Task: estimate the PET-OMAD-S (machine-learned potential) result for a neutral missing carbon atom (site 2 of 2) in ZrTa$_{2}$C$_{3}$ (space group Immm) (30-atom cell, from the pure elements).
Answer: energy of formation 0.86 eV

Task: estimate the PBE result for a neutral missing tungsten atom in tungsten trioxide (space group Pm-3m) (32-atom cell, W-rich) (remark: doubtful: it includes the strain energy of another functional's geometry).
Answer: energy of formation 17.82 eV

Q: What does PBEsol give for the (11-20) HfTaC$_{2}$ surface (space group R-3m) (9.6 Å film)?
A: The DOS near E$_{F}$ (about ±0.2 eV) is 0.369 states/eV per atom.

Task: estimate the LDA result for MgCdCl4 (space group C2/m).
Answer: hole effective mass (harmonic mean over directions) 1.403 m_0

Q: What does PBEsol give for HfTiAg (space group I4mm)?
A: The lowest optical phonon frequency at Γ (imaginary shown as negative) is 111.2 1/cm.

Q: What does PET-MAD-S 1.6 (machine-learned potential) give for the (110) tungsten surface (6.7 Å film)?
A: The surface energy σ is 3.53 J m⁻².
Experiment gives W (Im-3m) a mean surface energy of 2.765 J/m².

Q: What does PET-MAD-S 1.6 (machine-learned potential) give for a tin dopant on an aluminum site in Mg$_{2}$AlIn (space group P2/m) (1 in 8)?
A: The substitution energy is -0.31 eV.

Q: What does r2SCAN give for Zr$_{2}$SO$_{3}$ (space group Pmn2$_{1}$)?
A: The volume is 12.1 Å^3/atom.

Q: What does PBE+D3 give for a neutral missing aluminum atom (next to 3 N and 1 P) in Al$_{3}$NP$_{2}$ (space group P3m1) (24-atom cell) (remark: doubtful)?
A: The net spin magnetisation per cell is 0.000 Bohr magnetons and the largest single-site spin moment (m$_{max}$) is 0.000 Bohr magnetons.

Q: What does RPBE give for yttrium orthoaluminate (space group R-3c)?
A: The calculated E$_{g}$^dir is 5.131 eV.

Q: What does r2SCAN give for hafnium titanate (space group Pmmm)?
A: The E$_{form}$ is -3.58 eV per atom.
When HfTiO4 (orthorhombic alpha-PbO2 type, disordered, Pbcn) is measured, the formation enthalpy is -2034 kJ/mol (powder, 298 K, oxide-melt solution calorimetry with tabulated oxide enthalpies).

Task: estimate the SevenNet-l3i5 (machine-learned potential) result for YAl2N3 (space group P-3m1).
Answer: E$_{form}$ -1.16 eV per atom

Q: What does TPSS give for neutral antisite aluminum on the platinum sublattice in RuCo$_{2}$PtAl$_{4}$ (space group Cmmm) (under -1.5% of biaxial strain in the (001) plane ({100} on the underlying tetragonal axes), 32-atom cell)?
A: The DOS near E$_{F}$ (about ±0.4 eV) is 0.392 states/eV per atom.

Task: estimate the PBE result for W2CuAl5 (space group Cmmm) (under +1.6% of biaxial strain in the (110) plane).
Answer: cell length a 5.330 angstrom, b-axis length 5.435 angstrom and cell length c 8.382 angstrom

Task: estimate the PBEsol result for a tellurium dopant on a bromine site in a sheet of gold(I) bromide (5.56% Te) (remark: doubtful: the cells may differ in a second way, such as a distortion that only some of them made, so their differences needn't come from the stated change).
Answer: electron affinity χ 5.08 eV

Q: What does RPBE give for a sulfur dopant on a chlorine site in a sheet of YLuCl$_{6}$ (1 in 24)?
A: The IP is 7.16 eV.